Simulation summary

When Zr$_{2}$Sn(001) (Pnma, No. 62) (18.2 Å film) is calculated with SG4, the E$_{vac}$ − E$_{F}$ is 3.2 eV. When the $\mathrm{Ni_{Al}}$ defect (5-fold site) in La$_{2}$CuGa$_{4}$Al$_{3}$ (C222, No. 21) (1 in 9) is calculated with DFT-r2SCAN, the length of lattice vector a is 6.120 angstrom, the lattice constant b is 6.092 angstrom, the cell parameter along the c axis is 10.52 angstrom, the average distance from the impurity site to the 5 nearest atoms is 2.376 angstrom and the per-atom volume change ΔV/V$_{0}$ is -1.465 %. When Ni$_{2}$Pt$_{2}$Al$_{3}$Si$_{5}$ (Fmm2, No. 42) is calculated with MACE-MPA-0 (machine-learned potential), the aggregate shear-wave velocity V$_{S}$ is 2.658 km s⁻¹ and the θ$_{D}$^el is 359.1 K. We ran optB88-vdW on the $\mathrm{V_{In}}$[0] defect in Mg$_{7}$In (Fm$\bar{3}$m, No. 225) (64-atom cell) (remark: doubtful) and found that its DOS within ~0.4 eV of E$_{F}$ is 0.431 states/eV per atom. We ran HSE03 on the $\mathrm{Al_{Nb}}$ defect (site 1 of 2) in NbSe$_{2}$ (niobium(IV) selenide) (P6$_{3}$/mmc, No. 194) (1 in 12) and found that its DOS within ~0.4 eV of E$_{F}$ is 0.522 states/eV per atom. When a 2D sheet of PtSSe is calculated with DFT-PBEsol (remark: doubtful), the VBM depth below vacuum is 6.3 eV. We ran HISS on a (11$\bar{2}$0) slab of Y$_{2}$PtAs$_{2}$ (about 8 Å thick (on the ordered crystal's own axes)) and found that its computed electronic band gap is 0.5 eV. We ran DFT-r2SCAN on La5Ag2Zn (I4/mcm) and found that its DOS within ~0.4 eV of E$_{F}$ is 1.092 states/eV per atom. When the $\mathrm{Al_{i}}$[0] defect in Mg$_{14}$CuAl (P$\bar{6}$m2, No. 187) (48-atom cell) is calculated with DFT-PBEsol, the DOS within ~0.4 eV of E$_{F}$ is 0.386 states/eV per atom. As measured, undoped La2O3 (P-3m1) has a band gap of 6.0 eV. We ran DFT-HSE06 on the $\mathrm{Cd_{La}}$ defect in hexagonal lanthanum sesquioxide (P$\bar{3}$m1, No. 164) (1 in 18) and found that its computed largest energy gap near the Fermi level is 4.626 eV, its computed energy gap between occupied and unoccupied states is 0.000 eV, its M$_{tot}$ per cell is 1 μB and its maximum atom-resolved spin moment is 0.227 μB. We ran PET-MAD-S 1.6 (machine-learned potential) on the $\mathrm{Pd_{Au}}$ defect in Ni$_{2}$AuSn$_{4}$ (R$\bar{3}$m, No. 166) (1 in 4) and found that its ΔE$_{sub}$ is -0.6 eV. When MgLa$_{2}$(001) (Cmcm, No. 63) (11.4 Å film) is calculated with HSE12s (remark: doubtful: the cells may differ in a second way, such as a distortion that only some of them made, so their differences needn't come from the stated change), the DOS within ~0.2 eV of E$_{F}$ is 0.965 states/eV per atom. When CaScBi$_{2}$ (R$\bar{3}$m, No. 166) is calculated with N12 (remark: doubtful: it includes the strain energy of another functional's geometry), the ΔE$_{f}$ is -0.5 eV atom⁻¹. When the $\mathrm{Hg_{Li}}$ defect in RbLiCrO$_{4}$ (P6$_{3}$, No. 173) (1 in 6) is calculated with DFT-HSE06 (remark: doubtful: it includes the strain energy of another functional's geometry), the ΔE$_{sub}$ is 4.8 eV. When La$_{2}$OsRhSi$_{4}$ (Pm, No. 6) is calculated with MACE-MPA-0 (machine-learned potential), the volume is 19 Å³/atom. We ran DFT-PBEsol on Ti$_{3}$Au$_{3}$Zn$_{3}$Al$_{2}$Ga (P$\bar{1}$, No. 2) and found that its bulk elastic modulus is 135 GPa. When the $\mathrm{V_{Sc}}$[0] defect in Y$_{3}$ScIr$_{4}$ (P4/mmm, No. 123) (32-atom cell) is calculated with DFT-HSE06 (remark: doubtful), the DOS within ~0.4 eV of E$_{F}$ is 0.289 states/eV per atom. We ran r²SCAN+D3(BJ)-ATM on Ruddlesden-Popper Ba$_{2}$ZrO$_{4}$(100) (4.2 Å film) and found that its EA is 0.7 eV. We ran MACE-MPA-0 (machine-learned potential) on Ti$_{8}$TaWCo$_{6}$ (I4/mmm, No. 139) and found that its aggregate shear-wave velocity V$_{S}$ is 2.280 km s⁻¹ and its θ$_{D}$^el is 317.8 K. When the $\mathrm{Bi_{Sc}}$ defect (12-fold site) in Sc$_{3}$AsTe (P2$_{1}$/m, No. 11) (1 in 18) is calculated with HSE03, the DOS within ~0.4 eV of E$_{F}$ is 0.572 states/eV per atom. We ran optPBE-vdW on Ga$_{2}$SiSe (I$\bar{4}$2d, No. 122) (remark: doubtful: it includes the strain energy of another functional's geometry) and found that its ΔE$_{f}$ is -0.3 eV atom⁻¹. When N substituting for O (site 1 of 4) in CuZnP2O7 (C2) (1 in 28) is calculated with HSEsol (remark: doubtful), the computed largest energy gap near the Fermi level is 1.941 eV. When a neutral N-on-P antisite (site 2 of 4) in Ga6AlN3P4 (R3m) (56-atom cell) is calculated with PBEsol+D3(BJ), the computed energy gap between occupied and unoccupied states is 0.000 eV. We ran DFT-PBEsol on Ge$_{3}$SiC(010) (Cm, No. 8) (5.5 Å film) and found that its computed electronic band gap is 0.3 eV. We ran PET-OMat-S (machine-learned potential) on LaSc$_{5}$Rh$_{4}$(101) (P4/mmm, No. 123) (12.6 Å film) and found that its E$_{surf}$ is 1.5 J/m2. We ran DFT-PBEsol on a (100) slab of MnNi$_{4}$Ge (about 11 Å thick (on the ordered crystal's own axes), with Pd for the outermost Ni) and found that its E$_{vac}$ − E$_{F}$ is 4.7 eV. We ran DFT-r2SCAN on La$_{3}$GeS$_{2}$(010) (Immm, No. 71) (8.9 Å film) and found that its DOS within ~0.2 eV of E$_{F}$ is 0.361 states/eV per atom. When the $\mathrm{C_{N}}$[0] defect (next to 6 Hf) in Hf$_{3}$Zr$_{2}$CN$_{4}$ (C2/m, No. 12) (30-atom cell) is calculated with DFT-PBEsol, the DOS within ~0.4 eV of E$_{F}$ is 0.259 states/eV per atom. We ran DFT-HSE06 on Hg$_{3}$Zn$_{2}$SeTe$_{4}$(010) (Imm2, No. 44) (8.9 Å film) and found that its VBM depth below vacuum is 5.4 eV. When the $\mathrm{Li_{Cu}}$ defect in Ag$_{3}$Cu$_{2}$ (I4/mmm, No. 139) (1 in 10) is calculated with DFT-HSE06 (remark: doubtful: it includes the strain energy of another functional's geometry), the ΔE$_{sub}$ is -0.4 eV. Experimentally, undoped CaMg2N2 (P-3m1) has a band gap of 3.25 eV (powder, optical reflectance). We ran DFT-HSE06 on the $\mathrm{P_{N}}$ defect in CaMg$_{2}$N$_{2}$ (calcium magnesium nitride) (P$\bar{3}$m1, No. 164) (1 in 18) and found that its computed largest energy gap near the Fermi level is 2.948 eV and its computed energy gap between occupied and unoccupied states is 2.948 eV. When BaPdAg2In4 (R-3m) is calculated with DFT-HSE06 (remark: doubtful), the DOS within ~0.2 eV of E$_{F}$ is 0.335 states/eV per atom.